{"formula": "Sr15Cu8MgIr8O48", "sg": "#1", "xc": "r2SCAN", "volume [Å^3/atom]": 12.2}
{"formula": "(110)-oriented B20 rhenium monosilicide surface", "xc": "r2SCAN", "surface energy σ [J/m²]": 2.45}
{"formula": "Fe9Ti7O24", "sg": "#1", "xc": "r²SCAN+U", "shear modulus G [GPa]": 56, "modulus of elasticity [GPa]": 154}
{"formula": "Pd2Bi3Te", "sg": "#164", "xc": "r²SCAN+rVV10", "shear modulus G [GPa]": 17, "modulus of elasticity [GPa]": 46}
{"formula": "Mg7Cd16Zn8WSe32", "sg": "#1", "xc": "r²SCAN+rVV10", "volume [Å^3/atom]": 26.2}
{"formula": "cubic strontium tin oxide", "sg": "#221", "xc": "DD-r²SCANH with spin-orbit coupling", "calculated energy band gap [eV]": 4.63, "measured": "SrSnO3 (Pnma): optical gap 4.1 eV (roughly, an indirect gap, at an unstated temperature)"}
{"formula": "Cu7Au6", "sg": "R-3m", "case": "(0001) surface", "xc": "the study of adsorption in HSE06+D4 (starting from r²SCAN's structures)", "E_ads(H) from HSE06+D4 [eV]": -0.18, "E_ads(S) from HSE06+D4 [eV]": -0.96, "HSE06-D4 adsorption energy of H relative to that of S [eV]": 0.78}
{"formula": "La8Ir24Ga15As", "sg": "Cmm2", "xc": "r²SCAN, from the elastic constants", "polycrystalline P-wave velocity V_P [km s⁻¹]": 4.78, "v_t (polycrystal) [km s⁻¹]": 2.62, "Debye temperature (T_D) derived from the elastic tensor [K]": 334}
{"formula": "VZn2Al", "sg": "#123", "case": "treated as non-magnetic", "xc": "r2SCAN", "volume [Å^3/atom]": 13.7}
{"formula": "TmPtGa5", "sg": "P4/mmm", "case": "(112) surface", "xc": "r2SCAN", "remark": "on (112), next to Pt", "H2 dissociation barrier relative to the adsorbed molecule at the r2SCAN level [eV]": 0.43, "r2SCAN dissociative adsorption energy of H2 (adjacent fragments) [eV]": -0.23, "DFT-r2SCAN transition-state energy for bond cleavage in H2 [eV]": 0.17}
{"formula": "(10-12)-oriented HoGaGe surface", "sg": "#194", "xc": "r2SCAN", "electron work function [eV]": 4.03}
{"formula": "(210)-oriented TiPdSi surface", "sg": "#62", "xc": "r2SCAN", "surface energy σ [J/m²]": 1.85}
{"formula": "(0001)-oriented InTi3N2 surface", "sg": "#194", "case": "slab: large", "xc": "r2SCAN", "*OH adsorption energy ΔE from r2SCAN [eV]": -1.636}
{"formula": "In2TeS4", "sg": "P42/mcm", "xc": "r2SCAN", "volume [Å^3/atom]": 28.6}
{"formula": "Zr2AuZn16", "sg": "#160", "xc": "r2SCAN", "shear modulus G [GPa]": 66, "modulus of elasticity [GPa]": 166}
{"formula": "Fe7In(PO4)8", "sg": "#1", "xc": "r²SCAN+U", "shear modulus G [GPa]": 12, "modulus of elasticity [GPa]": 24}
{"formula": "ordered ZnSe0.875S0.125", "sg": "#216", "case": "silicon atom occupying a selenium lattice site", "xc": "the study of a defect (r²SCAN, against HSE06's band edges)", "defect formation energy at mid-gap under the most favorable growth conditions [eV]": 2.68, "formation energy of the defect on its preferred site (Fermi level at midgap, most favourable chemical potentials) [eV]": 2.65}
{"formula": "(110)-oriented ScRu2Sb surface", "sg": "#225", "xc": "r2SCAN", "O adsorption energy (r2SCAN) [eV]": -0.862}
{"formula": "EuNiN", "sg": "#131", "xc": "r2SCAN", "bulk modulus B_0 [GPa]": 117}
{"formula": "(0001)-oriented alpha-zirconium surface", "sg": "#194", "case": "slab: large", "xc": "RPBE", "adsorption energy of atomic hydrogen at the GGA-RPBE level [eV]": -0.966}
{"formula": "BiScS3", "sg": "#161", "xc": "r²SCAN+rVV10", "volume [Å^3/atom]": 23.7}
{"formula": "V2Rh5Ge", "sg": "#55", "xc": "r2SCAN", "volume [Å^3/atom]": 13.6}
{"formula": "(0001)-oriented ScTaN2 surface", "sg": "#194", "xc": "r²SCAN+rVV10", "surface energy σ [J/m²]": 3.50}
{"formula": "wolframite-type ScNbO4", "sg": "P2/c", "xc": "DD-RSH-CAM with spin-orbit coupling", "calculated energy band gap [eV]": 6.16, "measured": "band gap 4.8 eV (monoclinic wolframite-type, powder, UV-vis diffuse reflectance)"}
{"formula": "Ca2NdTaO6", "sg": "Pc", "xc": "r2SCAN", "remark": "4f moments left out", "magnetic moment per atom [μ_B/atom]": 0.00}
{"formula": "Cd8Be8O15Se", "sg": "C2", "xc": "r²SCANh", "calculated energy band gap [eV]": 1.93}
{"formula": "low clinoenstatite magnesium metasilicate", "xc": "a hybrid's calculation of manganese's light (HSE06 ΔSCF on r²SCAN+U's structure, scaled to measurement)", "Mn²⁺ photoluminescence (PL) energy [eV]": 1.823}
{"formula": "Cu2HgGeTeS3", "sg": "Cm", "case": "(010) surface", "xc": "RPBE", "adsorption energy of atomic hydrogen at the GGA-RPBE level [eV]": 0.49}
{"formula": "(10-1)-oriented Y4N2Te2S surface", "sg": "#12", "xc": "r²SCAN+rVV10", "surface energy σ [J/m²]": 0.96}
{"formula": "Ir8As23N", "sg": "Pm", "xc": "r2SCAN", "density [g/cc]": 9.01, "energy relative to the most stable decomposition products [meV atom⁻¹]": 99, "cohesive energy [eV/atom]": 4.38}
{"formula": "Hf4ZnIn10Al", "sg": "P4mm", "xc": "r²SCAN+rVV10", "crystal elongation from the Wulff construction": 1, "flatness of the crystal's equilibrium form": 1.08, "weighted surface energy γ̄ (Wulff shape) [J/m²]": 1.19, "energy of formation of a 5 nm nanocrystal [eV/atom]": 0.000, "Wulff crystal sphericity": 0.93, "relative area of the {001} form in the equilibrium morphology [%]": 12}
{"formula": "aluminium sulphide", "sg": "#166", "xc": "r²SCAN+D4", "volume [Å^3/atom]": 18.4}